First-principles data

Within HSE06+BSE, ScBr2I (C2/m, monoclinic) is found to have a binding energy of the lowest direct exciton of 1.155 eV, an energy of the lowest bright exciton of 2.797 eV and a refractive index at 589 nm with excitons of 2.360.
Within r2SCAN meta-GGA, ordered In0.75Ga0.25P (Pmm2, orthorhombic) (same cell size and shape as In3GaAs4) is found to have a calculated band gap of 0.55 eV. Measurements on In0.75Ga0.25P (P63mc) find a band gap of 1.6 eV (nanostructure, 10 K, photoluminescence assigned to band-to-band emission).
TlNaS3 (Cm, monoclinic) was studied in GGA-PBEsol (remark: doubtful), where its static dielectric constant equals 17.7.
K2CsBr3 (Immm, orthorhombic) (under an applied pressure of 6 GPa) was studied in r2SCAN meta-GGA, where its lowest optical phonon at the zone centre (negative if imaginary) equals 21.70 cm⁻¹, its mean electronic relative permittivity equals 2.794 and its long-wavelength refractive index (mean over directions) equals 1.671.
Within rVV10, AsF4 (P1) (at 4.5 GPa) (remark: without LO-TO splitting) is found to have a highest zone-center phonon frequency of 703 cm⁻¹.
Within SCAN, Ca4SSe3 (P4/mmm) (remark: doubtful: it includes the strain energy of another functional's geometry) is found to have a formation energy of -2.32 eV per atom.
zinc-blende CdS (F-43m, cubic) was studied in GGA-PBEsol, where its calculated smallest direct gap equals 1.008 eV. Experimentally, it has a band gap of 2.42 eV (sphalerite, 298 K).
Rh3Al5 (P-6m2) was studied in rSCAN, where its volume equals 14.6 Å³ per atom.
SrGeP2O8 (C2/m, monoclinic) was studied in MACE-MPA-0 (machine-learned potential), where its volume equals 12.8 Å³ per atom. Experiment gives SrGeP2O8 (C2/c) a volume of 12.17 Å³/atom (293 K, diffraction).
MoCaN2 (P63/mmc, hexagonal) was studied in HSE06 hybrid DFT, where its calculated band gap equals 0.44 eV.
Within r²SCAN+D3(BJ), stannite Cu2CdSnSe4 (I-42m) is found to have a volume of 24.1 Å³ per atom. In experiments on it, the volume is 24.26 Å³/atom (diffraction).
Within HSE06 hybrid DFT, Rh5Ta (Cmmm, orthorhombic) (remark: without LO-TO splitting) is found to have a highest zone-center phonon frequency of 263 cm⁻¹.
Within r2SCAN meta-GGA, WYN3 (P21/m, monoclinic) is found to have a bulk modulus of 101 GPa.
RuCoAl2 (Cmmm) was studied in GGA-PBEsol, where its density of states within about 0.2 eV of the Fermi level equals 0.641 states/eV per atom, its shear modulus (Hill average) equals 118.2 GPa, its Young's modulus (Hill average) equals 297.2 GPa, its Poisson's ratio (Hill average) equals 0.258, its longitudinal speed of sound in a polycrystal equals 7.080 km/s and its transverse speed of sound in a polycrystal equals 4.045 km/s.
Within GGA-PBEsol, GaAl2P3 (P3m1) (+2% uniaxial strain along [0001]) is found to have a volume of 20.6 Å³ per atom.
Within PET-OMAD-S (machine-learned potential), SnCdNaRbS4 (I-4, tetragonal) is found to have a volume of 27.1 Å³ per atom.
Rb2InLaI6 (R3) (at 1 GPa) was studied in HISS+SOC, where its volume equals 47.0 Å³ per atom.
Within HSE06 hybrid DFT, MgCoRuTa (F-43m, cubic) (same cell size and shape as TaRuCoZn) is found to have a net magnetic moment of 0.02 μB per atom.
AlBa3O (Pm-3m, cubic) was studied in DFT-LDA, where its density of states within about 0.2 eV of the Fermi level equals 0.938 states/eV per atom, its shear modulus (Hill average) equals 19.86 GPa, its Young's modulus (Hill average) equals 51.18 GPa, its elastic constant C11 equals 69.11 GPa, its elastic constant C12 equals 25.84 GPa and its elastic constant C44 equals 18.76 GPa.
Within r2SCAN meta-GGA, CdAg2GeS4 (I-42m, tetragonal) is found to have a lowest optical phonon at the zone centre (negative if imaginary) of 34.86 cm⁻¹.
SnInMg2Sr (I4mm, tetragonal) was studied in HSE06 hybrid DFT (remark: without LO-TO splitting), where its highest zone-center phonon frequency equals 233 cm⁻¹.
In2BiCsBr6 (R3, rhombohedral) was studied in HSE06 hybrid DFT (remark: doubtful: two programs disagree under PBEsol), where its calculated smallest direct gap equals 3.203 eV.
SnScTe (P4/nmm, tetragonal) (+0.5% biaxial strain parallel to (001)) was studied in SevenNet-0 (machine-learned potential), where its energy relative to the unstrained cell equals 0.426 meV/atom and its mean in-plane stress, positive in tension equals 0.531 GPa.
Within GW (G0W0 from PBE), Mg2CaSb2 (P-3m1, trigonal) (under an applied pressure of 2 GPa) is found to have a calculated band gap of 1.37 eV.
Sn2InAu2Sb (P-4m2, tetragonal) was studied in HSE06 hybrid DFT, where its volume equals 25.3 Å³ per atom.
Within HSE06 hybrid DFT, NiZrGe half-Heusler (remark: without LO-TO splitting) is found to have a highest zone-center phonon frequency of 251 cm⁻¹.
Within MACE-MPA-0 (machine-learned potential), ordered Cd0.5Hg0.5S (Cm, monoclinic) is found to have a formation energy of -0.39 eV per atom.
InKF2Cl2 (P4/mmm, tetragonal) was studied in RS-DDH, where its calculated smallest direct gap equals 6.929 eV and its median energy of the optical transitions equals 13.84 eV.
BaSF (C2/m, monoclinic) was studied in HSEsol+SOC, where its lowest optical phonon at the zone centre (negative if imaginary) equals 74.00 cm⁻¹.
Within rVV10, ordered Hf0.5Ti0.5SeTe (P3m1, trigonal) is found to have an elastic constant C33 of 40.37 GPa, an elastic constant C44 of 11.23 GPa and a Poisson's ratio (Hill average) of 0.252.
Within GGA-PBEsol, TiMoSiGe3 (C2, monoclinic) (-0.75% biaxial strain parallel to (010)) is found to have a density of states within about 0.2 eV of the Fermi level of 0.469 states/eV per atom, an energy relative to the unstrained cell of 1.943 meV/atom and a mean in-plane stress, positive in tension of -2.831 GPa.
GaTa2C (R3m, rhombohedral) was studied in GGA-PBEsol, where its resistivity at 300 K equals 15.8 μΩ cm.